Simulation summary

At the DFT (r2SCAN) level, Sr$_{2}$NiCuSb$_{2}$ (space group P-6m2) (-1.2% isotropic strain within the (0001) plane) shows a V/N of 25.3 Å³/atom. At the DFT (LDA) level, YZnSi (space group I4$_{1}$md) shows a V/N of 18.5 Å³/atom. According to BLYP, CaNiAg$_{4}$ (space group P-6m2) has a V/N of 21.1 Å³/atom. At the DFT (r2SCAN) level, KAsF$_{6}$ (space group R-3) shows a V/N of 13.8 Å³/atom. In the lab, KAsF6 (R-3) shows a volume of 14.17 Å³/atom (291 K, diffraction). At the optB88-vdW level, Ti$_{4}$IrCu (space group P4/mmm) shows a V/N of 15.4 Å³/atom. At the SevenNet-0 (machine-learned potential) level, Ba$_{3}$CoN$_{2}$O (space group P4/mmm) shows a V/N of 22.0 Å³/atom. At the DFT (r2SCAN) level, NaZnCdAlSe$_{3}$S (space group P1) shows a V/N of 25.0 Å³/atom. According to PET-OMAD-S (machine-learned potential), Al$_{2}$NP (space group Pmn2$_{1}$) has a V/N of 14.6 Å³/atom. According to DFT (r2SCAN), ScAuS$_{2}$ (space group P3m1) has a V/N of 20.7 Å³/atom. According to DFT-PBEsol, Pd$_{4}$Ge (space group P2/m) has a V/N of 15.5 Å³/atom. According to HSE06+D3(BJ), WV2S2Se4 (space group Cm) has a V/N of 18.0 Å³/atom. At the r2SCAN+rVV10 level, LiAgTeBr$_{6}$ (space group R3) shows a V/N of 28.3 Å³/atom. According to MACE-MPA-0 (machine-learned potential), CoAgCu$_{3}$ (space group R3m) has a V/N of 13.2 Å³/atom. According to DFT-PBEsol, YPdAs (space group P6$_{3}$mc) has a V/N of 19.3 Å³/atom. At the r2SCAN+D3(BJ)-ATM level, Au$_{8}$SF$_{6}$ (space group R-3) shows a V/N of 16.1 Å³/atom. At the EAM (force field) level, TaAu$_{5}$ (space group P4/mmm) (remark: doubtful: it relaxed to a cell whose proportions differ from the given one's by over 8%) shows a V/N of 17.3 Å³/atom. At the PET-OMAD-S (machine-learned potential) level, Al3N2P (space group P3m1) shows a V/N of 13.2 Å³/atom. According to DFT-PBEsol, ZrAgGa$_{2}$ (space group P4/mmm) (pressurized to 6 GPa) has a V/N of 16.3 Å³/atom. At the vdW-DF-C09 level, PtV$_{2}$S$_{4}$Se$_{2}$ (space group C2/m) shows a V/N of 17.7 Å³/atom. According to hybrid DFT (HSE06), Ti$_{3}$Bi$_{2}$ (space group R-3m) has a V/N of 20.9 Å³/atom. According to DFT (r2SCAN), pyrite-type SiN$_{2}$ ([111] axis strained uniaxially by -2%) has a V/N of 7.2 Å³/atom. At the DFT-PBEsol level, CdSc2O4 (space group Fd-3m) shows a V/N of 12.8 Å³/atom. At the OFR2 level, SbRh$_{3}$ (space group Pm-3m) (-2.4% isotropic strain within the (001) plane) shows a V/N of 14.6 Å³/atom. At the BEEF-vdW level, YHfPt$_{4}$Si$_{2}$ (space group P-6m2) shows a V/N of 17.6 Å³/atom.